| compound | space group | system | experimental value | method | remark | mean atomic volume [A^3/atom] |
|---|---|---|---|---|---|---|
| CaCuOS | Pmmm | - | - | DFT (PBE) | - | 17 |
| Co2NiSi6 | C2/m | C2/m order | - | MACE-MPA-0 (machine-learned potential) | - | 13 |
| cubic GeTe | - | - | volume 26.81 Å³/atom (diffraction) | DFT (PBEsol) | - | 26 |
| TiO₂-II | Pbcn | -0.5% [001] uniaxial strain | unstrained TiO2 (P42/mnm): volume 10.39 Å³/atom (300 K, diffraction) | Buckingham (force field) | - | 10 |
| rutile ZnF₂ | - | - | volume 11.55 Å³/atom (diffraction) | PET-OMat-S+D3(BJ) (machine-learned potential) | - | 12 |
| Co₃NiGeSi₃ | Pm | - | - | DFT (PBEsol) | - | 12 |
| GeSi₃O₈ | C2 | biaxially strained by -1% in the (100) plane | - | PET-OMat-S+D3(BJ) (machine-learned potential) | - | 14 |
| La3ScGe3 | P-6m2 | at 4.5 GPa | - | SevenNet-l3i5 (machine-learned potential) | doubtful: it relaxed to a cell whose proportions differ from the given one's by over 8% | 26 |
| rock-salt ScN | Fm3̄m | - | volume 10.94 Å³/atom (diffraction) | DFT (LDA) | - | 11 |
| Cd₃Al₂SnO₈ | Cm | - | - | DFT (r2SCAN) | - | 12 |
| NiSbTe₄ | P2/m | biaxially strained by -1.6% in the (010) plane | - | DFT (LDA) | - | 25 |
| PbCdH₄ | P4/mmm | - | - | DFT (PBEsol) | - | 12 |
| Mn₂Fe₃ | Fmmm | - | - | DFT (PBEsol) | - | 11 |
| Mg₂GeZnO₄ | P4/mmm | - | - | DFT (PBEsol) | - | 11 |
| LiSbTi₂S₆ | R3 | +0.75% [0001] uniaxial strain | - | SevenNet-l3i5 (machine-learned potential) | - | 20 |
| Mg₂Zn₃Te₅ | Imm2 | - | - | DFT (PBE) | - | 32 |
| In2GaAl2Sb5 | Cm | -1.5% biaxial strain in the (001) plane | - | PET-MAD-S 1.6 (machine-learned potential) | - | 31 |
| Ge₂SbGaTe₅ | P3m1 | - | - | rev-vdW-DF2 | - | 28 |
| 6H-SiC | - | biaxially strained by -0.8% in the (0001) plane | unstrained SiC (6-layer polytype, P63mc): volume 10.36 Å³/atom (diffraction) | Vashishta (force field) | - | 10 |
| Ni2Co21B6 | Fm-3m | - | - | MACE-MPA-0 (machine-learned potential) | - | 10 |
| SrCaTi₂O₆ | I4̄2m | biaxially strained by -2.4% in the (001) plane | - | DFT (PBEsol) | - | 11 |
| rock-salt ZrN | Fm3̄m | - | volume 11.99 Å³/atom (diffraction) | DFT (LDA) | - | 12 |
| CuInTe2 | I-42d | - | volume 29.33 Å³/atom (diffraction) | PBE+D3 | - | 30 |
| Ge₂SSe | Pmn2₁ | biaxially strained by -1.5% in the (010) plane | - | rev-vdW-DF2 | - | 22 |